PBEsol gives Cu3In4 (space group Cmmm, #65) a volume of 18.3 Å³/atom.
rVV10 gives Ta2Se (space group P4/nmm, #129) a volume of 19.8 Å³/atom. Experiment gives Ta2Se (P4/nmm) a volume of 18.67 Å³/atom (diffraction).
PET-OMat-S (machine-learned potential) predicts that GaAl6P4As3 (space group R3m, #160) (+1% biaxial strain in the (11-20) plane) has a volume of 22.3 Å³/atom.
r2SCAN predicts that SrAs2Se2S2 (space group P1, #1) has a volume of 28.3 Å³/atom.
r2SCAN gives WRu2 (space group P-1, #2) a volume of 14.5 Å³/atom.
LDA predicts that orthorhombic PdSi (-1% biaxial strain in the (001) plane) has a volume of 14.2 Å³/atom. Measurements on unstrained PdSi (Pnma) find a volume of 14.65 Å³/atom (diffraction).
PET-MAD-S 1.6 (machine-learned potential) gives chalcopyrite ZnSiN2 a volume of 10.2 Å³/atom.
r2SCAN gives CrW3Si8 (space group C222, #21) a volume of 13.0 Å³/atom.
r2SCAN gives VZn2Al (space group P4/mmm, #123) a volume of 13.7 Å³/atom.
SOGGA gives SbAl3As4 (space group P3m1, #156) a volume of 25.0 Å³/atom.
PBEsol predicts that KScSTe (space group R3m, #160) has a volume of 26.4 Å³/atom.
r²SCAN+D3(BJ) predicts that TlGaSSe (space group P6_3mc, #186) (+3.6% biaxial strain in the (0001) plane) has a volume of 26.9 Å³/atom.